Simulation summary

## Mg₂SnSiN₄ in I-4, no. 82
HSE06 results
computed lowest direct band-gap energy E_dir: 3.569 eV

## ScCd₃, (0001) film, about 7 Å thick, with Mg for the outermost Cd
PBE results
electron work function: 3.9 eV

## WMoSe4 in P-3m1
HSE06 results
computed maximum bandgap in the neighbourhood of the Fermi energy: 1.244 eV
computed occupied-unoccupied gap: 1.244 eV
measured: Mo0.5W0.5Se2 (monolayer, P63/mmc): optical gap = 1.57 eV (monolayer, 300 K, photoluminescence)

## SnSi3 in R3m, (11-20) surface, 6.0 Å film, hydrogen-capped
PBEsol results
electron affinity: 3.4 eV

## Nb₄C₃N₂ in C2/m, no. 12
PW91 results
near-Fermi-level density of states (DOS, window half-width ≈ 0.4 eV): 0.297 states/eV per atom

## Ge₂Sb₄Se₃Te₅, sheet
PBEsol results
remark: doubtful
electron affinity: 5.2 eV

## SnMoSeS₃ in Pm, no. 6
MACE-MPA-0 (machine-learned potential) results
remark: doubtful: it includes the strain energy of another functional's geometry
formation energy per atom: -0.4 eV atom⁻¹

## AlIn₃P₃As in Amm2, no. 38
MACE-MPA-0 (machine-learned potential) results
formation energy per atom: -0.3 eV atom⁻¹